First-principles data

| formula | symmetry | system | experiment | functional | remark | net moment [μB per atom] |
|---|---|---|---|---|---|---|
| Mn2CoZn | F-43m | (110) surface, 6.0 Å film | - | PBEsol | doubtful: the cells may be in different spin or electronic states, so their differences needn't come from the stated change | 1.00 |
| Fe₃As (iron arsenide) | P6₃/mmc | - | - | HSE06 | - | 2.19 |
| CrAlF₆ (chromium aluminum fluoride) | R3̄ | (112̄0)-oriented surface, t_film = 9.9 Å | - | r²SCAN+rVV10 | - | 0.38 |
| FeCo₃Ga₂ intermetallic | P4/mmm | - | - | vdW-DF-cx | - | 0.86 |
| Cs2TlMnCl6 | Fm-3m | (110) surface, 7.5 Å film | - | r²SCAN+SOC | - | 0.40 |
| Pt12CoNi2 | I4/m | - | - | r²SCAN | - | 0.58 |
| MnAl₃ intermetallic | P4₂/mnm | (100)-oriented surface, t_film = 6.2 Å | - | r²SCAN | - | 0.71 |
| La₃FeAu intermetallic | C2/m | (010)-oriented surface, t_film = 3.8 Å | - | HISS | - | 0.03 |
| FePt₂Zn intermetallic | P4/mmm | (110)-oriented surface, t_film = 5.9 Å | - | WC | - | 0.90 |
| PtNi₂Cu₃ intermetallic | P6̄m2 | (112̄0)-oriented surface, t_film = 7.7 Å | - | HISS | - | 0.25 |
| CoAgCu₂ intermetallic | R3m | (112̄0)-oriented surface, t_film = 7.8 Å | - | r²SCAN | - | 0.48 |
| TbAgTe₂ (terbium silver telluride) | P4̄2₁m | - | - | HSE06 | not the ground state | 1.50 |
| Gd3Pd3Cd2Sn | Amm2 | - | - | PBEsol | - | 2.40 |
| PdNi | P3m1 | (11-20) surface, 4.0 Å film | - | HSE06 | doubtful: the run may have ended in a false, metastable or unconverged electronic or spin state | 0.67 |
| tetrataenite (NiFe) | - | - | NiFe (alloy, Fm-3m): saturation moment per atom 1.64 μB (magnetic induction) | optB86b-vdW | - | 1.57 |
| ordered Mn₃Si₁.₅Ge₀.₅ | R3m | - | - | PBEsol | - | 0.59 |